Computed values

Q: What does PBEsol give for CaNi2PtAl2 [Cmmm]?
A: The longitudinal speed of sound in a polycrystal is 5.595 km/s, the transverse speed of sound in a polycrystal is 3.222 km/s and the elastic Debye temperature is 427.3 K.

Q: What does PET-OMat-S (machine-learned potential) give for Hf3TiRh4P4 [P-43m]?
A: The longitudinal speed of sound in a polycrystal is 5.110 km/s, the transverse speed of sound in a polycrystal is 2.485 km/s and the elastic Debye temperature is 322.3 K.

Task: estimate the MACE-MPA-0+D3(BJ) (machine-learned potential) result for MgCdZn3S5 [R3m].
Answer: shear modulus (Hill average) 21.58 GPa, Young's modulus (Hill average) 58.63 GPa, elastic constant C11 106.2 GPa, elastic constant C12 52.03 GPa, elastic constant C13 45.19 GPa and elastic constant C33 124.8 GPa

Q: What does DD-RSH-CAM give for KRbCu2ZrTe4 [P2]?
A: The theoretical band gap is 2.3 eV.

Q: What does HSE06 give for Al2S2Se [Immm]?
A: The theoretical band gap is 1.7 eV.

When Li2ZrO3 (C2/c) is measured, the smallest direct gap is 5.5 eV (powder, UV-vis diffuse reflectance).
Task: estimate the HSE06 result for lithium zirconium oxide (Li2ZrO3) [C2/c].
Answer: theoretical band gap 6.2 eV

Task: estimate the PBEsol result for KRbAgRhF6 [F-43m] (remark: doubtful).
Answer: hole mass (harmonic mean over directions) 6.934 m_e

Task: estimate the r2SCAN result for Rb4HCl2Br [P2/m] (+1% uniaxial strain parallel to [100]) (remark: without LO-TO splitting).
Answer: top optical phonon 446 cm-1

Task: estimate the WC result for Ba3Y [P4/mmm] (remark: doubtful: it relaxed to a cell whose proportions differ from the given one's by over 8%).
Answer: density of states within about 0.2 eV of the Fermi level 1.190 states/eV per atom and mean Fermi velocity 2.940 10⁵ m/s

Q: What does HSE06 give for MgMn4Se2Te3 [I-4m2]?
A: The volume is 30 Å³/atom.

Q: What does PBEsol give for FeCu3 [P4/mmm]?
A: The density of states within about 0.4 eV of the Fermi level is 1.023 states/eV per atom, the shear modulus (Hill average) is 57.71 GPa, the Young's modulus (Hill average) is 155.3 GPa, the elastic constant C11 is 201.8 GPa, the elastic constant C12 is 159.5 GPa and the elastic constant C13 is 142.3 GPa.

Q: What does mTASK give for BaCaMg4Sb2Bi2 [Cm] (remark: doubtful)?
A: The mean electron mass is 0.36 m_e.

Q: What does SevenNet-l3i5 (machine-learned potential) give for Li4AgAu3O4 [C2/m]?
A: The volume is 13 Å³/atom.

Q: What does Stillinger-Weber (force field) give for Zn2SeTe [P3m1]?
A: The shear modulus (Hill average) is 29.34 GPa, the Young's modulus (Hill average) is 77.54 GPa, the elastic constant C11 is 131.5 GPa, the elastic constant C12 is 62.19 GPa, the elastic constant C13 is 44.44 GPa and the elastic constant C33 is 98.53 GPa.

Task: estimate the r2SCAN+SOC result for ZrTiZn10 [C2/m].
Answer: energy of formation -0.2 eV/atom

Task: estimate the PBEsol result for Hf2AgNi [Amm2].
Answer: lowest optical phonon at the zone centre (negative if imaginary) 81.29 cm⁻¹